crystal  symmetry  system  theory  result  measured
BaSr3O4  Pm-3m  -1% biaxial strain in the (001) plane  LDA+SOC  E_strained − E_unstrained 2.378 meV/atom; average in-plane stress (tensile positive) -2.260 GPa  -
In2GaAlN2P2  Amm2  -  r2SCAN meta-GGA  In–neighbour distance averaged over the 4 closest atoms 2.351 Å  -
Ga2SbS4  I4/m  -  DFT (PBEsol)  lowest zone-center optical phonon frequency (negative if imaginary) -31.55 cm^-1  -
TiCu2Al  F-43m  -  LAK  average volume per atom 14.0 Å3/atom  TiCu2Al (Fm-3m): volume = 13.66 Å³/atom (diffraction)
Cs3Li3As2  R-3m  -  HSE06 hybrid DFT  cell parameter a 6.530 Å; cell parameter along the c axis 22.26 Å; theoretical density 3.450 g/cm^3; average nearest-neighbor distance 2.964 Å  -
MgCo2Al3  P4/mmm  -  DFT (PBEsol)  C33 150.4 GPa; C44 13.58 GPa; direction-averaged Drude plasma frequency 4.750 eV; intraband plasma frequency ωp (E ∥ ab) 4.296 eV; free-carrier plasma energy in the c direction 5.547 eV; direction-averaged ρλ 11.34 10⁻¹⁶ Ω m²  -
Mg3NiO4  Pm-3m  +1.5% uniaxial strain along [110]  SCAN+rVV10  calculated electronic band gap 2.95 eV  -
Ir2RhAl3  Cmmm  +2% biaxial strain in the (001) plane  r2SCAN meta-GGA  cell parameter a 4.310 Å; unit cell dimension b 12.93 Å; cell parameter along the c axis 2.942 Å; theoretical density 11.51 g/cm^3; average nearest-neighbor distance 2.605 Å; shortest bond length from Ir to its first coordination sphere 2.608 Å  -
ZrTi2Si2  P4/mbm  -  DFT (PBEsol)  intrinsic resistivity at 300 K 22.8 uOhm cm  -
La3SnO  Imm2  -  SG4  DOS near EF (about ±0.2 eV) 0.832 states/eV per atom  -
Nb3Te2  I4/mmm  -2% isotropic strain within the (001) plane  rVV10  lowest zone-center optical phonon frequency (negative if imaginary) 55.67 cm^-1  -
NbTa4Mo  P3m1  -  r2SCAN meta-GGA  theoretical density 14.38 g/cm^3; average nearest-neighbor distance 2.816 Å; cell parameter a 4.632 Å; cell parameter along the c axis 5.672 Å; average Ta-site bond length (8 nearest neighbors) 2.840 Å  -